- Li5GaSe4 (P-42m): HSEsol energy of formation -1.23 eV/atom
- BaZrN2 (P4/nmm): PBE energy of formation -1.29 eV/atom
- LiMnP (P4/nmm): r2SCAN net moment 0.00 μB/atom
- Cs2AgHgCl6 (I4/mmm): r²SCAN+rVV10 density 4.51 g/cm³, cohesive energy 2.78 eV/atom
- FeScO3 (Pnma): r²SCAN+U largest atomic moment 3.92 μB, magnetisation 0.00 T, lead of parallel spins over the best other order -188 meV per magnetic atom; vs experiment: FeScO3 (R3c): ordered moment 3.71 μB (for Fe, 5 K, neutron powder diffraction)
- Mn2Co3NiSi2 (P42/mcm): r2SCAN energy of formation -0.49 eV/atom
- La12Mn2Ag3Zn2 (Immm): r2SCAN volume 30.2 Å³/atom
- defect stannite ZnIn2Se4 (I-42m): HSE06 calculated least direct gap 1.81 eV; vs experiment: ZnIn2Se4 (I-42m): band gap 1.82 eV (film, 293 K, optical absorption)
- CeCo2Ni3 (P6/mmm), ISPIN = 1: r2SCAN calculated band gap 0.00 eV
- HgPtF6 (R-3): PBE net moment 0.00 μB/atom
- LaAlSi (I41md): r2SCAN volume 23.0 Å³/atom
- BaNi3V2O8(OH)2 (R-3m): r²SCAN+U density 4.60 g/cm³, energy above competing phases -24 meV/atom
- norbergite-type Al3BO6: r²SCAN+rVV10 bulk modulus 234 GPa
- LiFeCoGe (F-43m): the learned potential PET-OMATPES, at its own relaxed structure and not DFT's volume in a learned potential, at its own relaxed structure 11.63 Å³ per atom, formation energy in a learned potential, at its own relaxed structures -0.174 eV per atom, energy above rivals in a learned potential, at its own relaxed structures 93 meV per atom
- ε-TiO: r²SCAN+U bulk modulus 191 GPa
- NiSi(BO3)2 (R-3): r²SCAN+U (remark: the magnetic order is undecided) net moment 0.20 μB/atom
- CsLu2BiO6 (C2/m): r2SCAN energy of formation -2.46 eV/atom
- LaMgB8 (Pmmm): PBE bulk modulus 158 GPa
- Ca2TiSnO6 (R3): r2SCAN density 4.46 g/cm³, energy above competing phases 57 meV/atom, cohesive energy 5.83 eV/atom
- Ba2PdTeO6 (I4/m): r2SCAN energy of formation -1.92 eV/atom
- wurtz-stannite Li2CdGeS4: r2SCAN volume 21.3 Å³/atom; vs experiment: volume 21.10 Å³/atom (296 K, diffraction)
- TaCuSi2 (P4/nmm): r2SCAN net moment 0.00 μB/atom
- MnSb2 (I4/mcm): r2SCAN largest atomic moment 3.87 μB, magnetisation 0.00 T, size of the spin polarisation at Fermi level 0.0 %, lead of parallel spins over the best other order -64.7 meV per magnetic atom; vs experiment: MnSb2 (Pnnm): ordered moment 2.7 μB (for Mn, 4 K, powder neutron diffraction)
- norbergite-type Fe3BO6: r²SCAN+U shear modulus 94 GPa, Young's modulus 244 GPa